DFT results

Formula  Symmetry  System  Functional  Atomic volume [Å3/atom]  lab value
Bi2SeTe2  R-3m  -  vdW-DF-cx  32.9  -
zirconium ruthenium platinum silicide ZrRuPtSi2  I-4m2  -  DFT-PBE  15.8  -
calcium lead zirconium oxide CaPbZr2O6  P4/mmm  -  DFT-PBEsol  14.0  -
titanium dioxide  Fd-3m  -  DFT-PBEsol  24.1  TiO2 (P42/mnm): volume = 10.40 Å³/atom (diffraction)
yttrium manganese rhodium boride Y5Mn4Rh11B4  P4/mmm  -  DFT-PBE  15.0  -
Ga3PAsSb  Imm2  -  WC  24.1  -
zirconium titanium molybdenum nitride ZrTi2Mo2N5  C2/m  -2% isotropic strain within the (001) plane  PET-OMat-S (machine-learned potential)  10.1  -
Sc2Sn2O7  Fd-3m  at 3 GPa  DFT-PBE  11.9  -
ReSSe  P63mc  P = 1 GPa  r2SCAN+D3(BJ)  18.3  -
In2CN  P4/mmm  -  PET-MAD-S 1.6 (machine-learned potential)  13.1  -
Ta4Co7Cu intermetallic  C2/m  +1% isotropic strain within the (100) plane  MACE-MPA-0 (machine-learned potential)  12.9  -
SiSn  Pm-3m  -  r2SCAN+rVV10  20.9  -
gallium nitride  -  -  PET-MAD-S 1.6+D3(BJ) (machine-learned potential)  11.3  volume = 11.52 Å³/atom (diffraction)
gallium iron oxide GaFeO3  R-3  -  DFT-PBE  10.3  -
Bi3SbSeTe5  Pm  ε_[100] = -0.8%, uniaxial  GFN1-xTB (tight binding)  29.3  -
Hf4Co7Ge6  Im-3m  -  PET-OMAD-S (machine-learned potential)  13.7  -